Computed values

r²SCAN run on trigonal niobium hemicarbide (P-3m1) finished: second-order elastic constant C33 = 446.0 GPa, second-order elastic constant C44 = 78.29 GPa, unscreened plasma energy averaged over polarisation directions = 3.104 eV, ab-plane unscreened plasma frequency = 3.009 eV, c-axis Drude plasma frequency = 3.286 eV, orientation-averaged ρλ product = 25.47 10⁻¹⁶ Ω m²
GGA-PBEsol run on rhombohedral calcium carbodiimide (R-3m) finished: second-order elastic constant C33 = 212.7 GPa, second-order elastic constant C44 = 6.93 GPa, Poisson's ratio (Voigt–Reuss–Hill average) = 0.378
DFT-LDA run on rhombohedral strontium nitride chloride (R-3m) finished: second-order elastic constant C33 = 102.2 GPa, second-order elastic constant C44 = 35.75 GPa, Poisson's ratio (Voigt–Reuss–Hill average) = 0.256, longitudinal acoustic velocity (polycrystalline average) = 4.994 km/s, isotropic aggregate V_S = 2.862 km/s, elastic-constant Debye temperature T_D = 339.9 K
GGA-PBEsol run on wurtzite zinc monosulfide (P63mc) finished: second-order elastic constant C33 = 150.6 GPa, second-order elastic constant C44 = 28.34 GPa, Poisson's ratio (Voigt–Reuss–Hill average) = 0.313, longitudinal acoustic velocity (polycrystalline average) = 5.430 km/s, isotropic aggregate V_S = 2.833 km/s, elastic-constant Debye temperature T_D = 352.6 K [measured: C33 140.8 GPa, C44 28.6 GPa, Poisson's ratio 0.31 (single crystal); ZnS (F-43m): transverse speed of sound 2.78 km/s (from the shear modulus and density); ZnS (phase not stated): Debye temperature 315 K (calorimetric, low-temperature limit); ZnS (sphalerite, F-43m): longitudinal speed of sound 5.38 km/s]
GGA-PBEsol run on gallium mononitride, -1.5% biaxial strain parallel to (0001) finished: second-order elastic constant C33 = 415.9 GPa, second-order elastic constant C44 = 88.39 GPa, E_strained − E_unstrained = 7.978 meV per atom, Poisson's ratio (Voigt–Reuss–Hill average) = 0.280, longitudinal acoustic velocity (polycrystalline average) = 7.508 km/s, isotropic aggregate V_S = 4.151 km/s [measured: unstrained GaN (P63mc): C44 105 GPa (298 K), Poisson's ratio 0.183 (298 K), longitudinal speed of sound 7.799 km/s (single crystal, average of measured single-crystal elastic constants), transverse speed of sound 4.444 km/s (single crystal, average of measured single-crystal elastic constants); unstrained GaN (wurtzite, P63mc): C33 387 GPa (300 K)]
GGA-PBEsol run on tetragonal ordered PdGe0.5Si0.5 (P4/mmm) finished: second-order elastic constant C33 = 124.2 GPa, second-order elastic constant C44 = 1.66 GPa, unscreened plasma energy averaged over polarisation directions = 6.830 eV, ab-plane unscreened plasma frequency = 6.718 eV, c-axis Drude plasma frequency = 7.050 eV, orientation-averaged ρλ product = 8.278 10⁻¹⁶ Ω m²
GGA-PBEsol run on tetragonal Ti2HfC2N (I4mm) finished: second-order elastic constant C33 = 593.9 GPa, second-order elastic constant C44 = 188.7 GPa, unscreened plasma energy averaged over polarisation directions = 5.032 eV, ab-plane unscreened plasma frequency = 4.916 eV, c-axis Drude plasma frequency = 5.258 eV, orientation-averaged ρλ product = 12.41 10⁻¹⁶ Ω m²
GGA-PBEsol run on trigonal ordered Ga0.5Sc0.5N (P3m1) finished: second-order elastic constant C33 = 193.1 GPa, second-order elastic constant C44 = 54.09 GPa, Poisson's ratio (Voigt–Reuss–Hill average) = 0.336, longitudinal acoustic velocity (polycrystalline average) = 7.112 km/s, isotropic aggregate V_S = 3.538 km/s, elastic-constant Debye temperature T_D = 505.9 K
GGA-PBEsol run on SnSi3 (P3m1) finished: second-order elastic constant C33 = 169.9 GPa, second-order elastic constant C44 = 35.94 GPa, Poisson's ratio (Voigt–Reuss–Hill average) = 0.265, Vickers hardness predicted by an empirical model = 6.162 GPa, longitudinal acoustic velocity (polycrystalline average) = 5.940 km/s, isotropic aggregate V_S = 3.357 km/s
GGA-PBEsol run on scheelite-type hafnium germanate finished: second-order elastic constant C33 = 348.9 GPa, second-order elastic constant C44 = 80.82 GPa, Poisson's ratio (Voigt–Reuss–Hill average) = 0.315, longitudinal acoustic velocity (polycrystalline average) = 6.567 km/s, isotropic aggregate V_S = 3.412 km/s, elastic-constant Debye temperature T_D = 524.2 K
GGA-PBEsol run on tetragonal Nb2HfCN2 (I4/mmm) finished: second-order elastic constant C33 = 712.2 GPa, second-order elastic constant C44 = 112.1 GPa, Poisson's ratio (Voigt–Reuss–Hill average) = 0.270, longitudinal acoustic velocity (polycrystalline average) = 7.225 km/s, isotropic aggregate V_S = 4.054 km/s, elastic-constant Debye temperature T_D = 604.1 K
GGA-PBEsol run on GaBPSb (P3m1), +3% biaxial strain in the (0001) plane finished: second-order elastic constant C33 = 214.2 GPa, second-order elastic constant C44 = 46.33 GPa, E_strained − E_unstrained = 22.04 meV per atom, Poisson's ratio (Voigt–Reuss–Hill average) = 0.171, longitudinal acoustic velocity (polycrystalline average) = 5.614 km/s, isotropic aggregate V_S = 3.536 km/s
GGA-PBEsol run on NaInO2 (R-3m) finished: second-order elastic constant C33 = 146.8 GPa, second-order elastic constant C44 = 44.13 GPa, Poisson's ratio (Voigt–Reuss–Hill average) = 0.254, longitudinal acoustic velocity (polycrystalline average) = 5.599 km/s, isotropic aggregate V_S = 3.216 km/s, elastic-constant Debye temperature T_D = 459.3 K
GGA-PBEsol run on InScN2 (R3m) finished: second-order elastic constant C33 = 228.1 GPa, second-order elastic constant C44 = 35.07 GPa, Poisson's ratio (Voigt–Reuss–Hill average) = 0.353, longitudinal acoustic velocity (polycrystalline average) = 6.212 km/s, isotropic aggregate V_S = 2.957 km/s, elastic-constant Debye temperature T_D = 403.0 K
GGA-PBEsol run on ferroelectric lithium metaniobate (R3c) finished: second-order elastic constant C33 = 234.9 GPa, second-order elastic constant C44 = 59.92 GPa, Poisson's ratio (Voigt–Reuss–Hill average) = 0.259, longitudinal acoustic velocity (polycrystalline average) = 6.590 km/s, isotropic aggregate V_S = 3.761 km/s, elastic-constant Debye temperature T_D = 568.1 K [measured: C33 245 GPa (single crystal), C44 60 GPa (trigonal, 298 K), Poisson's ratio 0.25, longitudinal speed of sound 6.6 km/s (single crystal), transverse speed of sound 3600 m/s (single crystal, quasi-shear wave, about 5 deg from Z axis in Y-Z plane), Debye temperature 571 K (from elastic constants, niobium-rich crystal)]
GGA-PBEsol run on hexagonal vanadium diboride finished: second-order elastic constant C33 = 519.0 GPa, second-order elastic constant C44 = 245.4 GPa, highest zone-center phonon frequency of the computed cell = 952.7 cm-1, Poisson's ratio (Voigt–Reuss–Hill average) = 0.164, longitudinal acoustic velocity (polycrystalline average) = 11.10 km/s, isotropic aggregate V_S = 7.033 km/s
GGA-PBE run on ZrHfN2 (P-6m2) finished: second-order elastic constant C33 = 529.1 GPa, second-order elastic constant C44 = 111.4 GPa, Poisson's ratio (Voigt–Reuss–Hill average) = 0.252, longitudinal acoustic velocity (polycrystalline average) = 6.626 km/s, isotropic aggregate V_S = 3.817 km/s, elastic-constant Debye temperature T_D = 552.0 K
GGA-PBEsol run on tetragonal B3N2As (I-4m2) finished: second-order elastic constant C33 = 520.3 GPa, second-order elastic constant C44 = 252.2 GPa, Poisson's ratio (Voigt–Reuss–Hill average) = 0.161, Vickers hardness predicted by an empirical model = 33.71 GPa, longitudinal acoustic velocity (polycrystalline average) = 10.93 km/s, isotropic aggregate V_S = 6.946 km/s
GGA-PBEsol run on SrGaGeH (P3m1), +1% biaxial strain in the (0001) plane finished: second-order elastic constant C33 = 62.74 GPa, second-order elastic constant C44 = 41.46 GPa, E_strained − E_unstrained = 1.642 meV per atom, average in-plane normal stress (+ tensile, − compressive) = 1.487 GPa, Poisson's ratio (Voigt–Reuss–Hill average) = 0.169, longitudinal acoustic velocity (polycrystalline average) = 4.503 km/s
GGA-PBEsol run on B3N2P (I-4m2) finished: second-order elastic constant C33 = 568.4 GPa, second-order elastic constant C44 = 294.4 GPa, Poisson's ratio (Voigt–Reuss–Hill average) = 0.147, Vickers hardness predicted by an empirical model = 38.27 GPa, longitudinal acoustic velocity (polycrystalline average) = 13.57 km/s, isotropic aggregate V_S = 8.723 km/s
GGA-PBEsol run on rutile-type zinc(II) fluoride finished: second-order elastic constant C33 = 199.2 GPa, second-order elastic constant C44 = 34.64 GPa, Poisson's ratio (Voigt–Reuss–Hill average) = 0.358 [measured: C33 192.2 GPa, C44 39.5 GPa, Poisson's ratio 0.334 (rutile, 296 K, Hill average from single-crystal elastic constants, ultrasonic pulse)]
GGA-PBEsol run on rhombohedral KYS2 (R-3m), at a pressure of 4 GPa finished: second-order elastic constant C33 = 98.92 GPa, second-order elastic constant C44 = 41.91 GPa, Poisson's ratio (Voigt–Reuss–Hill average) = 0.266, longitudinal acoustic velocity (polycrystalline average) = 5.737 km/s, isotropic aggregate V_S = 3.242 km/s, elastic-constant Debye temperature T_D = 376.3 K
GGA-PBEsol run on tetragonal CdSc2Se4 (I-4) finished: second-order elastic constant C33 = 29.63 GPa, second-order elastic constant C44 = 11.50 GPa, Poisson's ratio (Voigt–Reuss–Hill average) = 0.341, longitudinal acoustic velocity (polycrystalline average) = 2.774 km/s, isotropic aggregate V_S = 1.364 km/s, elastic-constant Debye temperature T_D = 149.1 K
GGA-PBEsol run on hexagonal KZnP (P63/mmc) finished: second-order elastic constant C33 = 52.37 GPa, second-order elastic constant C44 = 17.88 GPa, Poisson's ratio (Voigt–Reuss–Hill average) = 0.214, longitudinal acoustic velocity (polycrystalline average) = 5.048 km/s, isotropic aggregate V_S = 3.045 km/s, elastic-constant Debye temperature T_D = 348.8 K
GGA-PBEsol run on trigonal InGaAlN3 (P3m1), -2.4% biaxial strain parallel to (0001) finished: second-order elastic constant C33 = 404.7 GPa, second-order elastic constant C44 = 61.27 GPa, E_strained − E_unstrained = 17.60 meV per atom, average in-plane normal stress (+ tensile, − compressive) = -9.480 GPa, Poisson's ratio (Voigt–Reuss–Hill average) = 0.315, longitudinal acoustic velocity (polycrystalline average) = 7.185 km/s
r²SCAN run on trigonal TaNbMo (P3m1) finished: second-order elastic constant C33 = 240.8 GPa, second-order elastic constant C44 = 77.42 GPa, unscreened plasma energy averaged over polarisation directions = 7.191 eV, ab-plane unscreened plasma frequency = 7.240 eV, c-axis Drude plasma frequency = 7.092 eV, orientation-averaged ρλ product = 6.181 10⁻¹⁶ Ω m²
GGA-PBEsol run on trigonal Nb4Si2CN (P-3m1) finished: second-order elastic constant C33 = 324.6 GPa, second-order elastic constant C44 = 189.7 GPa, Poisson's ratio (Voigt–Reuss–Hill average) = 0.298, longitudinal acoustic velocity (polycrystalline average) = 7.209 km/s, isotropic aggregate V_S = 3.870 km/s, elastic-constant Debye temperature T_D = 539.8 K
GGA-PBEsol run on tetragonal Zr3CN2 (I4/mmm) finished: second-order elastic constant C33 = 539.0 GPa, second-order elastic constant C44 = 151.0 GPa, unscreened plasma energy averaged over polarisation directions = 6.514 eV, ab-plane unscreened plasma frequency = 7.060 eV, c-axis Drude plasma frequency = 5.256 eV, orientation-averaged ρλ product = 10.19 10⁻¹⁶ Ω m²
GGA-PBEsol run on tetragonal WMoCuAl5 (P4/mmm) finished: second-order elastic constant C33 = 318.3 GPa, second-order elastic constant C44 = 111.4 GPa, Poisson's ratio (Voigt–Reuss–Hill average) = 0.221, longitudinal acoustic velocity (polycrystalline average) = 6.658 km/s, isotropic aggregate V_S = 3.983 km/s, elastic-constant Debye temperature T_D = 539.4 K
GGA-PBEsol run on Föppl-structure dilithium peroxide finished: second-order elastic constant C33 = 181.3 GPa, second-order elastic constant C44 = 39.02 GPa, Poisson's ratio (Voigt–Reuss–Hill average) = 0.222, longitudinal acoustic velocity (polycrystalline average) = 7.941 km/s, isotropic aggregate V_S = 4.750 km/s, elastic-constant Debye temperature T_D = 782.7 K
r²SCAN run on tetragonal CuWAl6 (P4/mmm) finished: second-order elastic constant C33 = 190.0 GPa, second-order elastic constant C44 = 16.92 GPa, Poisson's ratio (Voigt–Reuss–Hill average) = 0.385, longitudinal acoustic velocity (polycrystalline average) = 5.382 km/s, isotropic aggregate V_S = 2.327 km/s, elastic-constant Debye temperature T_D = 318.5 K
GGA-PBEsol run on hexagonal ordered Hf0.5Ti0.5N (P-6m2) finished: second-order elastic constant C33 = 605.9 GPa, second-order elastic constant C44 = 107.3 GPa, unscreened plasma energy averaged over polarisation directions = 4.350 eV, ab-plane unscreened plasma frequency = 3.390 eV, c-axis Drude plasma frequency = 5.812 eV, orientation-averaged ρλ product = 14.50 10⁻¹⁶ Ω m²